MgZn2O3 [P-3m1] | PET-MAD-S 1.6 (machine-learned potential) | atomic volume: 10 Å3/atom
Zr2TiGeO8 [Cm], at 5 GPa | PET-MAD-S 1.6 (machine-learned potential) | atomic volume: 13 Å3/atom
ordered ZnS0.75Te0.25 [P3m1] | Stillinger-Weber (force field) | atomic volume: 22 Å3/atom
Ga5AlAs6 [Cm] | GFN1-xTB (tight binding) | atomic volume: 24 Å3/atom
GeSi2N4 [R3m], at 2.5 GPa | CHGNet 0.3.0 (machine-learned potential) | atomic volume: 9 Å3/atom
PdTe2 (palladium ditelluride) [P-3m1] | rev-vdW-DF2 | atomic volume: 25 Å3/atom [lab value: volume 23.90 Å³/atom (113 K, diffraction)]
NaZn2Ge2 [I4/mmm], at 0.5 GPa | GGA-PBE | atomic volume: 20 Å3/atom
wurtzite MgTe [P63mc] | MACE-MPA-0 (machine-learned potential) | atomic volume: 34 Å3/atom [lab value: volume 32.42 Å³/atom (diffraction)]
ZnIn2Se4 [I-4], +1% biaxial strain in the (001) plane | GGA-PBEsol | atomic volume: 27 Å3/atom [lab value: unstrained ZnIn2Se4 (I-4): volume 26.60 Å³/atom (diffraction)]
PdNiCu4Ga4 [P4mm] | GGA-PBEsol | atomic volume: 13 Å3/atom
Pb3SnTi2O9 [Cmmm] | GGA-PBEsol | atomic volume: 13 Å3/atom
paraelectric lithium metaniobate [R-3c] | GGA-PBE | atomic volume: 11 Å3/atom [lab value: volume 10.29 Å³/atom (diffraction)]
tetragonal potassium chlorostannate [P4/mnc] | GGA-PBE | atomic volume: 30 Å3/atom [lab value: volume 27.61 Å³/atom (diffraction)]
rock-salt germanium(II) sulfide, at 2 GPa | PBE+SOC | atomic volume: 20 Å3/atom [lab value: GeS (Pnma) at ambient pressure: volume 20.48 Å³/atom (diffraction)]
rock-salt titanium(III) nitride, -1.5% uniaxial strain along [001] | PET-OMat-S (machine-learned potential) | atomic volume: 10 Å3/atom [lab value: unstrained TiN (Fm-3m): volume 9.49 Å³/atom (diffraction)]
Ga4As3Bi [Pmm2], at 6 GPa | GGA-PBEsol | atomic volume: 23 Å3/atom
SrZn2Sb2 [P-3m1] | PET-MAD-S 1.6 (machine-learned potential) | atomic volume: 27 Å3/atom [lab value: volume 27.06 Å³/atom (diffraction)]
B6N5P [P-6m2], at 4 GPa | r²SCAN+D3(BJ) | atomic volume: 9 Å3/atom
AuAlCl4 [R-3m] | PBE+D3(BJ) | atomic volume: 21 Å3/atom
Mg5HgSTe2Se3 [Cm], -2.4% biaxial strain in the (100) plane | GGA-PBEsol | atomic volume: 28 Å3/atom
ZrSb2 [Fddd], -0.75% biaxial strain in the (100) plane | MACE-MPA-0 (machine-learned potential) | atomic volume: 23 Å3/atom [lab value: unstrained ZrSb2 (Pnnm): volume 24.13 Å³/atom (diffraction)]
Hf3VN4 [Pm-3m] | MACE-MPA-0 (machine-learned potential) | atomic volume: 11 Å3/atom
InBAsSb [R3m], at 1 GPa | GGA-PBEsol | atomic volume: 20 Å3/atom
Sr2TiMnTe6 [P-3m1] | GGA-PBE | atomic volume: 31 Å3/atom